Computed values

Q: What does r2SCAN+rVV10 give for NaCuTe in P4/nmm?
A: The net magnetization is 0.00 μB per atom.

When SnPt3 (Pm-3m) is measured, the volume is 16.00 Å³/atom (diffraction).
Q: What does r²SCAN give for Cu3Au-type SnPt₃?
A: The average volume per atom is 16.3 Å³/atom.

Q: What does r²SCAN give for Zr₅Hg₂N₄ in #164?
A: The average volume per atom is 14.8 Å³/atom.

Task: estimate the a learned potential, on slabs that it relaxed and DFT didn't result for AlSrGeH in #156 (face: (0 0 1)).
Answer: average surface energy of the equilibrium crystal shape from slabs relaxed with a machine-learned potential rather than DFT 1.05 J/m2, fractional contribution of the dominant facet family to the Wulff surface area, using MLFF-relaxed rather than DFT-relaxed slabs 28 %, flatness of the Wulff construction from slabs optimized with a machine-learned interatomic potential and not with DFT 1.11, elongation of the equilibrium crystal shape from slabs relaxed with a machine-learned potential rather than DFT 1, Wulff shape sphericity (MLIP-relaxed slabs, no DFT relaxation) 0.96 and proportion of the equilibrium habit covered by {001} faces, based on MLP-relaxed slabs without DFT re-relaxation 17 %

Q: What does r2SCAN+rVV10 give for Pb₅Pd₈Na₃ in #221?
A: The net magnetization is 0.00 μB per atom.

Task: estimate the r2SCAN+rVV10 result for the (001) surface of TaAg₂LiS₄ in #121.
Answer: ionization potential (semilocal DFT) 6.26 eV and electron affinity at the semilocal level 4.19 eV

Task: estimate the PBEsol result for HfO2: polar orthorhombic HfO2 with 4 C and 1 N added, and 3 O removed, in charge state +1, structure adfe4b.
Answer: E − E_initial 0.24 eV

As measured, Ca2ZnN2 (I4/mmm) has a band gap of 1.6 eV (crystalline Ca2ZnN2, powder).
Q: What does HSE06 give for Ca2ZnN2 in I4/mmm?
A: The computed band gap is 1.62 eV.